{"formula": "Hg₂AsBr", "sg": "R3m, No. 160", "xc": "TPSS", "density of states within about 0.2 eV of the Fermi level [states/eV per atom]": 0.139}
{"formula": "rock-salt VC", "sg": "Fm-3m, No. 225", "case": "+2% biaxial strain in (001), no Poisson relaxation", "xc": "LDA", "density of states within about 0.2 eV of the Fermi level [states/eV per atom]": 0.566, "mean Fermi velocity [10⁵ m/s]": 4.660, "energy relative to the unstrained cell [meV/atom]": 16.24, "mean in-plane stress, positive in tension [GPa]": 15.65}
{"formula": "LaIrSi₃ (lanthanum iridium silicide)", "sg": "I4mm, No. 107", "case": "(110) biaxial strain, ε = -1.5%", "xc": "r2SCAN", "strain normal to the (110) plane [%]": 1.281}
{"formula": "face-centered cubic Ti", "xc": "revPBE", "elastic constant C44 [GPa]": 58.30}
{"formula": "In₇AlP₃Sb₅", "sg": "P3m1, No. 156", "case": "(0001) biaxial strain, ε = +1.6%", "xc": "PBEsol", "lattice constant a [Å]": 4.451, "lattice constant c [Å]": 28.66, "density [g/cm³]": 5.175, "mean distance to the nearest neighbour [Å]": 2.654, "shortest distance from Sb to its first shell of neighbours [Å]": 2.767, "longest distance from Sb to its first shell of neighbours [Å]": 2.831}
{"formula": "InAlN₂ (indium aluminum nitride)", "sg": "P3m1, No. 156", "xc": "r2SCAN", "bulk modulus [GPa]": 169}
{"formula": "fcc Ir", "sg": "Fm-3m", "xc": "r2SCAN", "volume [Å³ per atom]": 14.2, "experiment": "volume 14.15 Å³/atom (diffraction)"}
{"formula": "Fe-Co-In-Al compound Fe₃Co₆InAl₂", "sg": "Immm, No. 71", "xc": "RPBE", "remark": "doubtful: it includes the strain energy of another functional's geometry", "formation energy [eV per atom]": -0.15}
{"formula": "Ba₂PSbS₆", "sg": "Fm-3m, No. 225", "xc": "LDA", "formation energy [eV per atom]": -1.02}
{"formula": "BiRu₂AlO₆ (bismuth ruthenium aluminum oxide)", "sg": "R3, No. 146", "xc": "LDA", "density of states within about 0.2 eV of the Fermi level [states/eV per atom]": 0.855}
{"formula": "InSn", "sg": "P63/mmc", "case": "+1% biaxial strain in the (11-20) plane, other dimensions held", "xc": "PBE+D3", "remark": "doubtful", "density of states within about 0.2 eV of the Fermi level [states/eV per atom]": 0.557, "mean Fermi velocity [10⁵ m/s]": 10.71}
{"formula": "Co-Fe compound CoFe", "sg": "Pm-3m, No. 221", "case": "+2% uniaxial deformation along [111], cell otherwise fixed", "xc": "PBEsol", "mean distance to the nearest neighbour [Å]": 2.428, "shortest distance from Co to its first shell of neighbours [Å]": 2.428, "longest distance from Co to its first shell of neighbours [Å]": 2.471}
{"formula": "K₂LuCuI₆ (potassium lutetium copper iodide)", "sg": "Fm-3m, No. 225", "xc": "PBEsol", "electron effective mass [electron masses]": 0.23}
{"formula": "Ba2SrHf3O9", "sg": "P4/mmm", "xc": "PW91", "volume [Å³ per atom]": 14.6}
{"formula": "In3GaTeSe3", "sg": "P3m1", "case": "-1% uniaxial strain along [0001]", "xc": "PBE+D3(BJ)", "remark": "doubtful: the gap is so narrow that the bands may be inverted", "hole mass (harmonic mean over directions) [m_e]": 0.087}
{"formula": "Mg2PBr", "sg": "R3m", "case": "on the lattice of Mg2PI", "xc": "r²SCAN+D3(BJ)", "calculated smallest direct gap [eV]": 0.859}